* MgB2GeO6 (No. 148): DFT-PBEsol volume 8.7 Å^3/atom
* Nb2Ta2CN3 (No. 6): r²SCAN+D3(BJ)-ATM volume 10.9 Å^3/atom
* Sc2AsO (R-3m): TM volume 15.3 Å^3/atom
* CrB-type YGe (Cmcm), -3.6% uniaxial strain along [100]: hybrid DFT (HSE06) volume 22.3 Å^3/atom
* WO3 (tungsten trioxide) (No. 113), biaxial ε∥ = -0.75%, (001) plane: WC volume 13.9 Å^3/atom; vs lab value: unstrained WO3 (P21/c): volume 13.22 Å³/atom (diffraction)
* TaRuCu4 (F-43m): DFT (r2SCAN) volume 12.5 Å^3/atom
* Zr2CO (No. 166): DFT (LDA) volume 12.1 Å^3/atom
* SrCuAgGeS3Se (P1): HISS volume 22.3 Å^3/atom
* ordered In0.5Al0.5P0.25As0.75 (No. 115), biaxial ε∥ = +1%, (110) plane: rev-vdW-DF2 volume 25.9 Å^3/atom
* NbPd3Zn2 (P4/mmm): DFT (r2SCAN) volume 14.6 Å^3/atom
* CuIn2PSe2 (No. 119): hybrid DFT (HSE06) volume 25.2 Å^3/atom
* Ti8PbGe3 (No. 44), 5 GPa: r²SCAN+SOC volume 15.8 Å^3/atom
* InGa2Al3Sb6 (No. 25): DFT-PBEsol volume 29.8 Å^3/atom
* ordered CaS0.5Te0.5 (No. 123): DFT (r2SCAN) volume 28.2 Å^3/atom
* HfAuGa (No. 216), biaxial ε∥ = +2%, (001) plane: TM volume 20.0 Å^3/atom
* Nb4B2SnTe (No. 187), ε_[11-20] = -1.2%, uniaxial: hybrid DFT (HSE06) volume 16.3 Å^3/atom
* ordered Sn0.5Ge0.125Si0.375 (No. 8): DFT (LDA) volume 26.2 Å^3/atom
* Zr3AlC (No. 221): DFT (r2SCAN) volume 18.5 Å^3/atom
* Ba4Ag3AuSb4 (No. 5): PET-MAD-S 1.6 (machine-learned potential) volume 31.9 Å^3/atom
* GaTlF6 (No. 148): DFT (LDA) volume 12.4 Å^3/atom
* L12 PtNi3 (No. 221): DFT-PBEsol volume 11.7 Å^3/atom
* La3Ni2Au (No. 123): BEEF-vdW volume 24.5 Å^3/atom
* Y2ZrScP2 (No. 71): hybrid DFT (HSE06) volume 20.8 Å^3/atom
* Mn (R-3m), -1% biaxial strain in the (0001) plane: hybrid DFT (HSE06) volume 10.1 Å^3/atom; vs lab value: unstrained Mn (I-43m): volume 12.21 Å³/atom (298 K, diffraction)
* Ta5Mo2 (R-3m): PET-OMAD-S (machine-learned potential) volume 16.9 Å^3/atom
* NiTe (nickel(II) telluride) (No. 63): DFT (r2SCAN) volume 19.5 Å^3/atom; vs lab value: NiTe (P63/mmc): volume 18.15 Å³/atom (diffraction)
* SrZn2GaGe (No. 107): HISS volume 20.2 Å^3/atom
* ZrFe5 (No. 216): EAM (force field) volume 12.7 Å^3/atom
* BaPb3Se4 (No. 65): SCAN volume 31.0 Å^3/atom
* GaAlO3 (R32): MS1 volume 9.1 Å^3/atom
* Pt2Cu2AsPS4 (No. 8): DFT (r2SCAN) volume 17.0 Å^3/atom
* SnPAsO6 (No. 149): HISS volume 11.4 Å^3/atom